DFT results

When SnIn₂ZnN₄ (Pmm2, orthorhombic) is calculated with DFT (PBEsol), the average volume per atom is 14.5 A^3/atom. We ran DFT (r2SCAN) on LiNaTe (Pnma, orthorhombic) and found that its average volume per atom is 24.4 A^3/atom. As measured, it has a volume of 25.07 Å³/atom (diffraction). We ran HISS on GaIn₄Pt (P4/mmm, tetragonal) and found that its average volume per atom is 22.7 A^3/atom. We ran PET-MAD-S 1.6 (machine-learned potential) on Ca₅Ba₄Se₃Te₆ (C2, monoclinic) and found that its average volume per atom is 35.1 A^3/atom. We ran Stillinger-Weber (force field) on Zn₂CdSe₃ (P3m1, trigonal) and found that its average volume per atom is 24.3 A^3/atom. When potassium hexafluoroosmate(V) (KOsF₆) (R3̄, rhombohedral) is calculated with DFT (PBEsol), the average volume per atom is 15.0 A^3/atom. As measured, KOsF6 (R-3) has a volume of 15.14 Å³/atom (diffraction). We ran HSEsol on Zr6Al2GaN3 (C2/m) and found that its average volume per atom is 15.9 A^3/atom. We ran DFT (PBEsol) on Pt₄As₇N (R3, rhombohedral) and found that its average volume per atom is 16.9 A^3/atom. We ran PET-MAD-S 1.6+D3(BJ) (machine-learned potential) on Ga₂InP₂Sb (Imm2, orthorhombic) and found that its average volume per atom is 24.3 A^3/atom. We ran DFT (r2SCAN) on Sn₂Hf₆Ge (P6̄2m, hexagonal) and found that its average volume per atom is 21.1 A^3/atom. When IrRuLaAs₂ (I4̄m2, tetragonal) is calculated with MACE-MPA-0 (machine-learned potential), the average volume per atom is 19.3 A^3/atom. When Al₂InSb₃ (Imm2, orthorhombic) is calculated with DFT (PBEsol), the average volume per atom is 31.0 A^3/atom. When As₂Te₂S (C2/m, monoclinic) is calculated with r2SCAN+D3(BJ), the average volume per atom is 26.1 A^3/atom. When Sc₃GeS₂ (Immm, orthorhombic) is calculated with DFT (PBEsol), the average volume per atom is 18.1 A^3/atom. When ordered Hf₂.₅Zr₀.₅AlC (Amm2, orthorhombic) is calculated with PET-OMat-S (machine-learned potential), the average volume per atom is 17.5 A^3/atom. When ordered ZrPtSi₀.₇₅Ge₀.₂₅ (Pm, monoclinic) is calculated with PET-OMat-S (machine-learned potential), the average volume per atom is 16.7 A^3/atom.